## zincblende magnesium telluride
MVS results
calculated bandgap: 3.6 eV
experiment: band gap = 3.6 eV

## AuSn2In (I4/mmm)
DFT-r2SCAN results
calculated bandgap: 0.0 eV

## SrAg6F8 (R-3, no. 148), -1.5% uniaxial strain along [1-100]
DFT-HSE06 results
calculated bandgap: 2.3 eV

## PtNiCuAl2 (Cm, no. 8)
HISS+SOC results
calculated bandgap: 0.0 eV

## FePd7 (Fm-3m, no. 225)
PBEsol+DMFT results
calculated bandgap: 0.0 eV

## CdIr2Sn2 (P-3m1, no. 164), +1% biaxial strain in the (0001) plane
DFT-HSE06 results
calculated bandgap: 0.0 eV

## Ba3SSe2 (C2/c, no. 15)
DFT-r2SCAN results
calculated bandgap: 2.4 eV

## α-KHF2 (I4/mcm)
LAK results
calculated bandgap: 7.8 eV

## LaRh2In2B (P4/mmm, no. 123)
DFT-PBEsol results
calculated bandgap: 0.0 eV

## Mo4AlSiN2 (P-6m2, no. 187)
v2-sregTM results
calculated bandgap: 0.0 eV

## InAlPSb (Pmc21, no. 26)
DFT-PBEsol results
calculated bandgap: 0.4 eV

## silver(I) bromide (P42/mnm, no. 136)
TASK results
calculated bandgap: 2.6 eV
experiment: AgBr (Fm-3m): band gap = 2.68 eV (4.2 K, analysis of the indirect optical absorption edge)

## In5N2P2As (R3m, no. 160), +0.8% biaxial strain in the (0001) plane
DFT-r2SCAN results
calculated bandgap: 0.0 eV

## Ca3SbBr3 (Pm-3m)
DD-RSH-CAM results
calculated bandgap: 3.2 eV

## ScTi2TaO8 (I-4m2, no. 119)
DFT-HSE06 results
calculated bandgap: 4.3 eV

## Mg6HfO8 (Fm-3m)
DFT-HSE06 results
calculated bandgap: 6.2 eV

## gallium(III) arsenide (P4/nmm, no. 129)
DFT-HSE06 results
calculated bandgap: 0.0 eV
experiment: GaAs (phase not stated): band gap = 1.42 eV (crystalline material)

## Na2MgZnAs2 (P-4m2, no. 115)
BLYP+D3 results
calculated bandgap: 0.4 eV

## AlB4N5 (Imm2), at 6 GPa
DFT-HSE06 results
calculated bandgap: 4.7 eV

## Al6PAs5 (C222, no. 21)
DFT-PBEsol results
calculated bandgap: 1.3 eV

## NbSiAs (P4/nmm, no. 129), -2% biaxial strain in the (110) plane
DFT-r2SCAN results
calculated bandgap: 0.0 eV
experiment: unstrained NbSiAs (PbFCl type, P4/nmm): band gap = 0 eV (a metal, no gap)

## Be2SnGeP2As2 (C2)
DFT (LDA) results
calculated bandgap: 0.5 eV

## In2Ga3P4Sb (R3m), +1.6% biaxial strain in the (0001) plane, other dimensions held
DFT-HSE06 results
calculated bandgap: 0.3 eV

## GaBAs2 (P3m1, no. 156), +2.4% biaxial strain in the (0001) plane
DFT-HSE06 results
calculated bandgap: 0.7 eV